1. O (P42/mnm, #136), at 4.5 GPa: DFT (r2SCAN) net spin moment 1.00 μB per atom
2. rock-salt PuSb, +2.25% biaxial strain in the (001) plane, other dimensions held: DFT (r2SCAN) net spin moment 2.50 μB per atom; vs experimental value: unstrained PuSb (Fm-3m): saturation moment per atom 0.34 μB (single crystal, 5 K, SQUID magnetization)
3. Pt2Pu (Fd-3m, #227): optB86b-vdW net spin moment 1.71 μB per atom
4. Al2Co3Ti (P4/mmm, #123): PBEsol+SOC net spin moment 0.07 μB per atom
5. Al4Ni3Co (P4/mmm, #123): r²SCAN+SOC net spin moment 0.16 μB per atom
6. C16H24Br4CuN2 (C2, #5): TPSSh net spin moment 0.02 μB per atom
7. MnAu2 (I4/mmm): WC net spin moment 1.32 μB per atom; vs experimental value: saturation moment per atom 1.16 μB (tetragonal, in a saturating field, field-induced ferromagnetic state, extrapolated to infinite field and 0 K, magnetization)
8. Hf3V2Se9Te (P3m1): rVV10 net spin moment 0.15 μB per atom
9. ZrScTi2V2Ru2 (P-4m2): r²SCAN+D3(BJ) net spin moment 0.00 μB per atom
10. cubic perovskite FeSrO3, spins up-up-down: MS-B86bl net spin moment 0.25 μB per atom; vs experimental value: FeSrO3 (Pm-3m): saturation moment per atom 0.7 μB (in a saturating field, 4 K, pulsed-field magnetization along [111])
11. C16H28CuN2O2 (C2/c, #15), -2.25% biaxial strain in the (100) plane, other dimensions held: r²SCAN+D3(BJ) net spin moment 0.02 μB per atom
12. Pd2Co (Immm, #71), +0.75% biaxial strain in the (001) plane: DFT (r2SCAN) net spin moment 0.91 μB per atom